{"compound": "TaSi₅Ge₆", "space_group": "P4̄m2", "method": "DFT-PBEsol", "volume [Å³ per atom]": 22}
{"compound": "Sr₂TiHfO₆", "space_group": "P4/mmm", "method": "DFT-PBE", "volume [Å³ per atom]": 13}
{"compound": "NbTaN₂", "space_group": "P6̄m2", "method": "MACE-MPA-0 (machine-learned potential)", "volume [Å³ per atom]": 11}
{"compound": "Li₂BiNbO₆", "space_group": "R3", "method": "DFT-PBEsol", "volume [Å³ per atom]": 11}
{"compound": "FePtNi₂", "space_group": "Pmm2", "system": "ε_biax = -4.5% in the (001) plane", "method": "EAM (force field)", "volume [Å³ per atom]": 11}
{"compound": "Sn₃Si", "space_group": "P3m1", "method": "GFN1-xTB (tight binding)", "volume [Å³ per atom]": 31}
{"compound": "Y₂ScBiO₆", "space_group": "R3", "method": "SevenNet-0 (machine-learned potential)", "volume [Å³ per atom]": 15}
{"compound": "C15 TiCo2", "space_group": "Fd-3m", "method": "DFT-PBE", "volume [Å³ per atom]": 12, "expt.": "volume 12.55 Å³/atom (diffraction)"}
{"compound": "InAs", "method": "DFT (r2SCAN)", "volume [Å³ per atom]": 28, "expt.": "volume 27.79 Å³/atom (diffraction)"}
{"compound": "Mn₂As", "space_group": "P4/nmm", "method": "MACE-MPA-0 (machine-learned potential)", "volume [Å³ per atom]": 14, "expt.": "volume 14.86 Å³/atom (diffraction)"}
{"compound": "In₆P₅As", "space_group": "P3m1", "method": "DFT-PBEsol", "volume [Å³ per atom]": 26}
{"compound": "Co₂NiSi₆", "space_group": "P3̄m1", "system": "under an applied pressure of 12 GPa", "method": "GFN1-xTB (tight binding)", "volume [Å³ per atom]": 13}
{"compound": "W", "method": "TPSS", "volume [Å³ per atom]": 16, "expt.": "volume 15.85 Å³/atom (diffraction)"}
{"compound": "La2MnAlO6", "space_group": "P4/mmm", "system": "at 4 GPa", "method": "DFT-PBE", "volume [Å³ per atom]": 11}
{"compound": "Cs₅LiSe₃", "space_group": "P6̄2m", "system": "under an applied pressure of 2 GPa", "method": "PET-MAD-S 1.6 (machine-learned potential)", "volume [Å³ per atom]": 37}
{"compound": "WTaO₄", "space_group": "I4̄m2", "system": "at 12 GPa, starting from the I4̄m2 structure", "method": "DFT-PBE", "volume [Å³ per atom]": 11}
{"compound": "SnGe₅", "space_group": "Imm2", "method": "MACE-MPA-0 (machine-learned potential)", "volume [Å³ per atom]": 25}
{"compound": "NiFe", "space_group": "Pm3̄m", "method": "MACE-MPA-0 (machine-learned potential)", "volume [Å³ per atom]": 12, "expt.": "NiFe (P4/mmm): volume 11.49 Å³/atom (diffraction)"}
{"compound": "Al2Mo", "space_group": "P4/mmm", "method": "PET-OMat-S (machine-learned potential)", "volume [Å³ per atom]": 19}
{"compound": "beta-quartz SiO₂", "system": "uniaxial strain ε = +1% along [11̄00]", "method": "AM05", "volume [Å³ per atom]": 14, "expt.": "unstrained SiO2 (P6222): volume 13.23 Å³/atom (diffraction)"}
{"compound": "HfZrN₂F₂", "space_group": "P4̄m2", "method": "SevenNet-l3i5 (machine-learned potential)", "volume [Å³ per atom]": 11}
{"compound": "NaTiNBr", "space_group": "R3m", "system": "-1% biaxial strain in the (11-20) plane", "method": "CHGNet 0.3.0 (machine-learned potential)", "volume [Å³ per atom]": 16}
{"compound": "InGaN2", "space_group": "P3m1", "system": "+1.5% biaxial strain in the (0001) plane", "method": "DFT-PBEsol", "volume [Å³ per atom]": 14}
{"compound": "K₆ZnSe₄", "space_group": "P6₃mc", "system": "ε_biax = +0.75% in the (0001) plane", "method": "DFT-PBE", "volume [Å³ per atom]": 34}